Computed values

Calculations on Au2GaAlO4 (space group P-6m2) with TASK yield a calculated Eg of 0.94 eV.
With HISS, we obtain for TiSn3S3Se5 (space group P3m1) a calculated Eg of 1.23 eV.
With GGA-PBEsol, we obtain for MgGeN2 (space group Cm) a calculated Eg of 1.36 eV. When MgGeN2 (Pna21) is measured, the band gap is 4.28 eV (film, optical transmittance).
With TM, we obtain for Li2CrInO4 (space group C2/m) a calculated Eg of 1.75 eV.
With HISS, we obtain for YV2Ga2 (space group I4/mmm) (under 5 GPa pressure) a calculated Eg of 0.00 eV.
With HISS+SOC, we obtain for CdAu2Al (space group P4/mmm) a calculated Eg of 0.00 eV.
Calculations on Zn3Si (space group Cmmm) with r²SCAN yield a calculated Eg of 0.00 eV.
Calculations on Y3LiAl3Ge2 (space group P-62m) with r2SCAN+SOC yield a calculated Eg of 0.00 eV.
Calculations on MgCdZnTeSe2 (space group C2) with RS-DDH yield a calculated Eg of 2.25 eV.
Calculations on Mo4VRu (space group P4/mmm) with HSE12s yield a calculated Eg of 0.00 eV.
Calculations on MgBi4O8 (space group P-1) (-2% (001) biaxial strain) with GW (G₀W₀@HSE06) yield a calculated Eg of 2.61 eV.
Calculations on ZnSnO2 (space group I4mm) with GW (G₀W₀@r2SCAN) yield a calculated Eg of 2.34 eV.
Calculations on LiFeSn2O6 (space group R3) with GGA-PBEsol (remark: not the ground state) yield a calculated Eg of 0.76 eV.
With WC, we obtain for NaAlAsH (space group P63mc) (+2% uniaxial strain along [11-20], other dimensions held) a calculated Eg of 1.75 eV.
Calculations on NaCl-type BaO (+0.5% (001) biaxial strain) with r²SCAN yield a calculated Eg of 2.34 eV. Experimentally, unstrained BaO (rocksalt, Fm-3m) has a band gap of 4.0 eV.
With r2SCAN+rVV10, we obtain for Zr2VB4 (space group Immm) (-1.2% (001) biaxial strain) a calculated Eg of 0.00 eV.
Calculations on FeZn (space group Pm-3m) with LDA yield a calculated Eg of 0.00 eV.
With PBEsol+SOC, we obtain for Ir4Co (space group R-3m) a calculated Eg of 0.00 eV.
Calculations on ordered Sc0.25Al0.75N (space group P3m1) (+1% (0001) biaxial strain) with DD-RSH-CAM yield a calculated Eg of 5.10 eV.
With HSE, we obtain for Mg2SeTe (space group I-42d) a calculated Eg of 3.22 eV.
With HSE, we obtain for Pd3Al2 (space group I4/mmm) a calculated Eg of 0.00 eV.
With GGA-PBEsol, we obtain for ordered GaP0.25Sb0.75 (space group Cmmm) a calculated Eg of 0.00 eV.
Calculations on LaIrH6 (space group R-3m) (-2.4% (11-20) biaxial strain) with HISS yield a calculated Eg of 3.85 eV.
With HSE, we obtain for LuTi2Ga4 (space group I4/mmm) (+3.6% axial strain in the [001] direction) a calculated Eg of 0.00 eV.